Simulation summary

* ScRhAu2 in I-4m2: GGA-PBEsol θ_D^el 285.4 K
* CrPO₅ in Cc, V(O)⁰ center (site 2 of 5), 28-site supercell, all Δμ = 0 relative to the elemental phases: r²SCAN (remark: doubtful) defect formation energy 2.7 eV
* TlSe-type thallium monosulfide: DFT-LDA volume 24 A^3/atom; vs experiment: volume = 25.76 Å³/atom (diffraction)
* (110)-oriented MgIrRhAl surface in F4̄3m, slab thickness = 8.5 Å: HSE (remark: doubtful) mean density of states in a window of roughly ±0.2 eV centred on E_F 0.393 states/eV per atom
* Sr2LaTaO6 in P21/c, neutral Ta-on-La antisite, 40-atom cell: Hartree-Fock net magnetic moment of the simulation cell (spin only) 2 μB, largest atomic spin magnetic moment 0.976 μB
* K₂TiFeO₆ in P4mm, V(O)⁰ center (next to 1 Fe), supercell size: 40 atoms: r²SCAN largest atomic spin magnetic moment 3.387 μB
* Mo₂STe₃ in Pmn2₁, atomically thin sheet, 1 layer thick: mTASK (remark: doubtful) IP 4.5 eV
* platinum silicide, thin film exposing the (110) face, t ≈ 8 Å, outermost Si atoms replaced with Ge: HISS workfunction 4.8 eV
* Hf₃Al₂, thin film exposing the (100) face, ~11 Å thick: HSE mean density of states in a window of roughly ±0.2 eV centred on E_F 0.751 states/eV per atom
* NiPtBi₂O₈ in P2/m, Sb(Bi) center, 1 of 4 replaced: TM (remark: doubtful: it includes the strain energy of another functional's geometry) energy of substitution -2.2 eV
* (100)-oriented TiCoGeSi surface in Pmn2₁, slab thickness = 3.8 Å: GGA-PBEsol mean density of states in a window of roughly ±0.2 eV centred on E_F 1.142 states/eV per atom
* (010)-oriented AgCuNiSn surface in Ama2, slab thickness = 13.4 Å: HSE calculated VBM–CBM gap 0.0 eV
* TaCoGe in P4̄3m: GGA-PBEsol (remark: doubtful: the average over energy may be far from the value at the Fermi level itself, and can even change the other way) mean density of states in a window of roughly ±0.4 eV centred on E_F 0.595 states/eV per atom
* Mo₂SeS₃, atomically thin sheet: HSE calculated VBM–CBM gap 2.2 eV
* Sc3Pd2Zn3 in P-62m: HISS+SOC calculated VBM–CBM gap 0.0 eV
* RbNaMgO₂, thin film exposing the (001) face, around 9 Å in thickness, indices relative to the ordered structure's axes, outermost Rb exchanged for Tl: MVS conduction band minimum below the vacuum level 1.7 eV
* (100)-oriented La₅NS₄ surface in I4/mmm, slab thickness = 8.1 Å: r²SCAN surface energy γ 0.9 J/m2
* Ti5NiGa4 in P4/mmm, (110) surface, 7.8 Å film: GGA-PBEsol (remark: doubtful) mean density of states in a window of roughly ±0.2 eV centred on E_F 1.079 states/eV per atom
* Au₄CuGa₂ in Pbam: HSE mean density of states in a window of roughly ±0.4 eV centred on E_F 0.249 states/eV per atom
* Ca2AgGa3Ge4 in C222, Sn substituting for Ga (4-fold site), 1 in 9: GGA-PBEsol energy of substitution 0.3 eV
* RuCoCuAl in F-43m, (110) surface, 6.1 Å film: GGA-PBEsol (remark: doubtful: the cell's symmetry or starting geometry may have kept it from a lower structure) magnetic moment 0.5 Bohr magnetons per atom
* Zn4AsP7 in P1: HSE calculated VBM–CBM gap 2.0 eV
* InAl2P3 in Cc, (010) surface, 5.9 Å film: WC IP 5.3 eV
* LiLuPdGe in F4̄3m: r²SCAN a 6.399 Å